First-principles data

LiTlMoO4 (R3) | DFT (r2SCAN) | static dielectric constant: 11.6
F<sub>6</sub>SiSr (R-3, No. 148) | DFT (r2SCAN) | static dielectric constant: 5.3
AlNaO<sub>8</sub>S<sub>2</sub> (C2/m, No. 12) | DFT (r2SCAN) | static dielectric constant: 6.9
Nd2Ti2O7 (P21) | DFT (r2SCAN) | static dielectric constant: 37.1 [experiment: static permittivity = 36 (ceramic, microwave frequency)]
Ba<sub>2</sub>F<sub>7</sub>Li<sub>3</sub> (P-42<sub>1</sub>m, No. 113) | DFT (r2SCAN) | static dielectric constant: 6.7
ISbTe (R3m, No. 160) | HSE06+D3 | static dielectric constant: 30.3
BeBrCl (C2/m, No. 12) | r2SCAN+rVV10 | static dielectric constant: 3.8
LaOPZn (P4/nmm, No. 129) | DFT (r2SCAN) | static dielectric constant: 24.0
Na2HPO4 (Pmn21) | DFT (r2SCAN) | static dielectric constant: 4.5
NaMoO2(AsO4) (Pca21) | DFT (r2SCAN) | static dielectric constant: 10.7
O<sub>4</sub>Sr<sub>3</sub> (Imm2, No. 44) | DFT (r2SCAN) | static dielectric constant: 13.4
Ba<sub>2</sub>O<sub>4</sub>Ti (Fmm2, No. 42) | DFT (r2SCAN) | static dielectric constant: 44.3
CrVO4-type GaO<sub>4</sub>P (Cmcm, No. 63) | DFT (r2SCAN) | static dielectric constant: 9.9 [experiment: GaO4P (alpha-quartz type, P3121): static permittivity = 6.1 (single crystal, in the basal plane, 298 K, unclamped, at 1 kHz)]
FMoNaO<sub>3</sub> (P2<sub>1</sub>/m, No. 11) | hybrid DFT (HSE06) | static dielectric constant: 11.6
PbS<sub>2</sub>Sn (Pmc2<sub>1</sub>, No. 26) | DFT (r2SCAN) | static dielectric constant: 28.7
ClNbO<sub>4</sub> (P2<sub>1</sub>, No. 4) | r2SCAN+rVV10 | static dielectric constant: 36.3
NaLaTa2O7 (I-4m2) | DFT (r2SCAN) | static dielectric constant: 34.8
CuNbN2 (R-3m) | DFT (r2SCAN) | static dielectric constant: 366.5
Ga<sub>2</sub>MgTe<sub>4</sub> (I-4, No. 82) | DFT (r2SCAN) | static dielectric constant: 10.2
wolframite-type MgO<sub>4</sub>W (P2/c, No. 13) | DFT (r2SCAN) | static dielectric constant: 13.3 [experiment: static permittivity = 18 (298 K, eps22 component, 5-500 kHz)]
ScTe<sub>2</sub>Tl (R-3m, No. 166) | r2SCAN+rVV10 | static dielectric constant: 24.9
F<sub>4</sub>O<sub>12</sub>Te<sub>7</sub> (C2/c, No. 15) | r2SCAN+rVV10 | static dielectric constant: 18.6
BaO<sub>3</sub>Te (R3m, No. 160) | DFT (r2SCAN) | static dielectric constant: 19.1 [experiment: BaO3Te (phase not stated): static permittivity = 10 (ceramic, microwave frequency)]
BiGaSe<sub>3</sub> (Cm, No. 8) | r2SCAN+rVV10 | static dielectric constant: 17.7
Cl<sub>4</sub>ORbTa (P2/c, No. 13) | r2SCAN+rVV10 | static dielectric constant: 7.4
N<sub>3</sub>NaZr<sub>2</sub> (Immm, No. 71) | DFT (r2SCAN) | static dielectric constant: 100.3
C<sub>6</sub>Cd<sub>2</sub>N<sub>6</sub>Ru (P-31m, No. 162) | r2SCAN+rVV10 | static dielectric constant: 6.7
CdF<sub>6</sub>Hf (R-3, No. 148) | DFT (r2SCAN) | static dielectric constant: 6.0
O<sub>4</sub>VY (I4<sub>1</sub>/amd, No. 141) | DFT (r2SCAN) | static dielectric constant: 11.2 [experiment: static permittivity = 11.03 (polycrystal, microwave TE01δ resonator)]
IKO<sub>3</sub> (P1, No. 1) | DFT (r2SCAN) | static dielectric constant: 7.7 [experiment: static permittivity = 16.85 (298 K, at 2 MHz)]
NaO<sub>3</sub>V (P2<sub>1</sub>/m, No. 11) | DFT (r2SCAN) | static dielectric constant: 8.0 [experiment: NaO3V (C2/c): static permittivity = 17 (single crystal, along c)]
beta-CaO<sub>3</sub>Si (P-1, No. 2) | DFT (r2SCAN) | static dielectric constant: 7.0 [experiment: static permittivity = 6 (wollastonite, at 10 kHz)]